Compound, Space group, Functional, Remark, Result, experiment
Rh5Ta, #189, DFT (PBEsol), -, electronic density of states near the Fermi level (within about 0.2 eV) 1.199 states/eV per atom; Hill-averaged shear modulus GH 123.8 GPa; VRH Young's modulus 324.9 GPa; elastic stiffness c11 452.4 GPa; elastic stiffness c12 206.9 GPa; elastic stiffness c13 191.2 GPa, -
Mn2F3I, Cm, r2SCAN+D3(BJ), not the ground state; doubtful, electron band mass 0.44 mₑ, -
HfNi3, Pm-3m, DFT (PBEsol), -, average electron speed at the Fermi level 1.430 10⁵ m/s; Hill-averaged shear modulus GH 86.78 GPa; VRH Young's modulus 227.6 GPa; elastic stiffness c11 292.6 GPa; elastic stiffness c12 155.1 GPa; elastic stiffness c44 101.4 GPa, -
3R-MoS2, #160, r2SCAN+D3(BJ), -, cell volume per atom 17.8 Å^3/atom, volume = 17.68 Å³/atom (diffraction)